crystal; space group; system; method; remark; highest optical phonon frequency at Γ [cm^-1]; observed
RbN3; R-3m; -; DFT-PBEsol; without LO-TO splitting; 2188; RbN3 (I4/mcm): highest zone-centre phonon 2008 cm⁻¹ (infrared)
B4 MgS; -; -; PET-OMat-S (machine-learned potential); without LO-TO splitting; 326; MgS (Fm-3m): highest zone-centre phonon 240 cm⁻¹ (infrared spectroscopy)
RhS2; P42/mnm; -; DFT-PBE; without LO-TO splitting; 418; -
CdMgS2; P3m1; -; DFT-PBEsol; without LO-TO splitting; 361; -
Co2IrTa; P4/mmm; -; DFT-PBEsol; without LO-TO splitting; 244; -
hexagonal TaB2; -; strained +3.6% in shear between [1-100] and [0001]; MACE-MPA-0 (machine-learned potential); without LO-TO splitting; 745; -
CuScS2; P3m1; ε_[0001] = +0.8%, uniaxial; DFT-PBEsol; without LO-TO splitting; 368; -
alpha-AlLiO2; -; ε_[0001] = -1.5%, uniaxial; rigid-ion Morse (force field); without LO-TO splitting; 859; -
fluorite-type SrF2; -; -; PBEsol+D3; without LO-TO splitting; 285; highest zone-centre phonon 383 cm⁻¹ (fluorite, 300 K)
zinc-blende GaAs; F-43m; -; DFT-PBEsol; without LO-TO splitting; 263; highest zone-centre phonon 269 cm⁻¹ (far-infrared ellipsometry)
InScN2; P4/mmm; -; DFT (r2SCAN); without LO-TO splitting; 523; -
hexagonal Na3P; P63/mmc; -; DFT-PBEsol; without LO-TO splitting; 234; -
zinc-blende BAs; -; 3 GPa; DFT-PBEsol; without LO-TO splitting; 707; BAs (zinc blende, F-43m) at ambient pressure: highest zone-centre phonon 697.7 cm⁻¹ (single crystal, Raman spectroscopy)
ZrSiC2; R3m; -; DFT-PBEsol; without LO-TO splitting; 765; -
TaNbSi2; Fm-3m; -; DFT-PBEsol; without LO-TO splitting; 271; -
HgZn2SeTe2; I-4m2; -; DFT-PBEsol; without LO-TO splitting; 191; -
HfPd2Li; Fm-3m; -; PET-OMAD-S (machine-learned potential); without LO-TO splitting; 377; -
NiAs-type VP; P63/mmc; -; DFT-PBEsol; without LO-TO splitting; 426; -
alpha-Sn; Fd-3m; ε_[111] = -1%, uniaxial; DFT-PBE; without LO-TO splitting; 181; Sn (alpha (diamond cubic), Fd-3m): highest zone-centre phonon 196.7 cm⁻¹ (film, 300 K, Raman mapping)
Sn2Cu3Pd3; P-6m2; -; DFT-PBEsol; without LO-TO splitting; 222; -
B2 AlCo; Pm-3m; 6 GPa; DFT (LDA); without LO-TO splitting; 364; -
VZrCSi; P4/mmm; -; MACE-MPA-0 (machine-learned potential); without LO-TO splitting; 429; -
Ni3Ti2S2; R-3m; -; PET-OMat-S (machine-learned potential); without LO-TO splitting; 377; -
Li2O; Fm-3m; 10 GPa; DFT-PBEsol; without LO-TO splitting; 598; Li2O (antifluorite, Fm-3m) at ambient pressure: highest zone-centre phonon 520 cm⁻¹ (powder, Raman spectroscopy)